| Formula | Symmetry | Case | Theory | Remark | Result | observed |
|---|---|---|---|---|---|---|
| tetragonal CuPdHf | I4mm | -1.5% biaxial strain in the (110) plane | HSE06 | - | near-Fermi-level density of states (DOS, window half-width ≈ 0.2 eV) 0.280 states/eV per atom; Fermi-surface average of vF 6.613 10⁵ m/s; total energy per atom referenced to zero strain 8.327 meV/atom; mean in-plane stress (negative in compression) -5.772 GPa | - |
| orthorhombic MnLiAsO | Pmma | - | PBEsol | - | reflectance R at λ = 589 nm 42.23 %; index of refraction n for 589 nm light 3.267; k (589 nm) 2.101; index of refraction n for 193 nm light 1.452; k (193 nm) 1.568 | - |
| tetragonal InPd₂Hf | P4/mmm | +1.6% biaxial strain in the (001) plane | r2SCAN | - | softest optical mode frequency at q = 0 (negative if unstable) 81.72 1/cm | - |
| tetragonal RuBaO₄ | I4₁/amd | - | SevenNet-l3i5 (machine-learned potential) | - | heat of formation -1.59 eV per atom | - |
| BePb4S3Se2 | I4/mmm | - | HSE06 | - | heat of formation -0.49 eV per atom | - |
| rhombohedral AgCo₃TaTi | R3m | on the lattice of TiTaCo3Cu | HSE06 | - | near-Fermi-level density of states (DOS, window half-width ≈ 0.2 eV) 0.614 states/eV per atom | - |
| rhombohedral dibarium nitride (Ba₂N) | R3̄m | - | rVV10 | - | near-Fermi-level density of states (DOS, window half-width ≈ 0.2 eV) 0.635 states/eV per atom; Fermi-surface average of vF 2.779 10⁵ m/s | - |
| NbOBr2I | C2 | - | rev-vdW-DF2 | doubtful | effective mass of electrons 3.83 m0 | - |
| trigonal CeLi₃Sb₂ | P3̄m1 | - | r2SCAN | - | mean atomic volume 22.8 Å^3/atom | - |
| B2 InRh | - | +1% biaxial strain in the (110) plane | PBEsol | - | mean atomic volume 16.4 Å^3/atom | unstrained InRh (Pm-3m): volume 16.32 Å³/atom (diffraction) |
| HfSn4S4Se6 | P3m1 | +2% biaxial strain in the (0001) plane | rev-vdW-DF2 | - | onset energy of strong light absorption (abs. coeff. 10/μm) 1.511 eV; reflectance R at λ = 589 nm 37.46 %; index of refraction n for 589 nm light 3.728; k (589 nm) 1.222; index of refraction n for 193 nm light 1.308; k (193 nm) 2.364 | - |
| tetragonal tungsten bronze Nb₅Li₂K₃O₁₅ | P4/mbm | +3% biaxial strain in the (110) plane, other dimensions held | HSE06 | - | calculated minimum direct energy gap 3.402 eV; direction-averaged hole mass mh (harmonic mean) 1.942 m0; total energy per atom referenced to zero strain 29.61 meV/atom; mean in-plane stress (negative in compression) 11.64 GPa | unstrained Nb5Li2K3O15 (P4bm): band gap 3.2 eV (298 K) |
| I3F | Cmc21 | - | PET-MAD-S 1.6+D3(BJ) (machine-learned potential) | - | mean atomic volume 36.2 Å^3/atom | - |
| orthorhombic Hg₂BeTe₃ | Cmc2₁ | - | PET-OMAD-S+D3(BJ) (machine-learned potential) | - | incompressibility 51 GPa | - |
| NiAs-type aluminum arsenide | - | - | PBEsol | - | near-Fermi-level density of states (DOS, window half-width ≈ 0.2 eV) 0.208 states/eV per atom; Fermi-surface average of vF 6.650 10⁵ m/s | - |
| MgNb2Pt4Zn | R-3m | - | PET-OMat-S (machine-learned potential) | - | softest optical mode frequency at q = 0 (negative if unstable) -31.12 1/cm | - |
| BaSrGeAs2 | P21 | -0.75% biaxial strain in the (001) plane | PBEsol | - | calculated minimum direct energy gap 0.796 eV | - |
| cubic arsenic (As) | Pm3̄m | - | HSE06+D3(BJ) | doubtful | near-Fermi-level density of states (DOS, window half-width ≈ 0.4 eV) 0.208 states/eV per atom | - |
| triclinic C₁₂H₁₂Cl₄AuN₂ | P1̄ | - | rVV10 | - | mean atomic volume 11.7 Å^3/atom | - |
| orthorhombic CrZrP | Pnma | - | HSE06 | - | heat of formation -1.03 eV per atom | - |
| tetragonal AgNa₂CsO₂ | I4/mmm | - | LDA | - | GH 15.47 GPa; Hill-averaged Young's modulus 42.09 GPa; elastic modulus C11 80.56 GPa; elastic modulus C12 33.09 GPa; elastic modulus C13 32.59 GPa | - |
| Pd5Ag2Cu2Sn3 | Imm2 | +2.4% uniaxial strain along [001] | SOGGA | - | near-Fermi-level density of states (DOS, window half-width ≈ 0.4 eV) 0.381 states/eV per atom | - |
| cubic Al₆Sr₄O₁₂Te | I4̄3m | - | HSE06 | - | calculated minimum direct energy gap 3.857 eV | - |
| triclinic ZrS₂I₂ | P1̄ | - | r²SCAN+D3(BJ) | - | mean atomic volume 30.9 Å^3/atom | - |